{"compound": "La3ScZn4", "space_group": "P4/mmm", "method": "r²SCAN", "lattice constant a [Å]": 3.583, "lattice constant c [Å]": 15.08, "density [g/cm³]": 6.204, "mean distance to the nearest neighbour [Å]": 3.081, "shortest distance between two atoms [Å]": 2.812}
{"compound": "Ca6TaO8", "space_group": "I4/mmm", "system": "N incorporated on the O sublattice (6-fold site), 1 out of 16", "method": "r²SCAN", "lattice constant a [Å]": 6.735, "lattice constant c [Å]": 9.528, "mean distance from the doped site to its 6 nearest neighbours [Å]": 2.350, "change in volume per atom [%]": 1.370}
{"compound": "WPO5", "space_group": "C2/c", "system": "N incorporated on the O sublattice (site 3 of 3), 1 out of 20", "method": "r²SCAN", "lattice constant a [Å]": 7.104, "lattice constant b [Å]": 7.817, "lattice constant c [Å]": 7.265, "mean distance from the doped site to its nearest neighbour [Å]": 1.588, "change in volume per atom [%]": -0.592}
{"compound": "BaAu2GaGe", "space_group": "Cmme", "method": "r²SCAN", "lattice constant a [Å]": 6.534, "lattice constant b [Å]": 6.553, "lattice constant c [Å]": 10.60}
{"compound": "PbBPO5", "space_group": "P3121", "experimental value": "a = 6.851, c = 6.821 Å (diffraction)", "method": "HSE06", "lattice constant a [Å]": 6.953, "lattice constant c [Å]": 6.882}
{"compound": "VB2F8", "space_group": "C2/m", "system": "O incorporated on the F sublattice (site 3 of 3), with 3.12% oxygen", "method": "r2SCAN+D3(BJ)", "lattice constant a [Å]": 9.427, "lattice constant b [Å]": 5.960, "lattice constant c [Å]": 4.736, "mean distance from the doped site to its nearest neighbour [Å]": 1.423, "change in volume per atom [%]": 0.075}
{"compound": "MnFe4Ni15", "space_group": "P4/mmm", "system": "Cu incorporated on the Fe sublattice (site 2 of 2), with 12.5% copper", "method": "r²SCAN", "lattice constant a [Å]": 3.522, "lattice constant c [Å]": 17.56, "mean distance from the doped site to its 12 nearest neighbours [Å]": 2.488, "change in volume per atom [%]": -0.141}
{"compound": "Pb4Sn2Se5Te", "space_group": "P3m1", "system": "In incorporated on the Pb sublattice (site 1 of 4), 1 out of 12", "method": "r²SCAN", "lattice constant a [Å]": 4.360, "lattice constant c [Å]": 21.42, "mean distance from the doped site to its 6 nearest neighbours [Å]": 3.066, "change in volume per atom [%]": -1.510}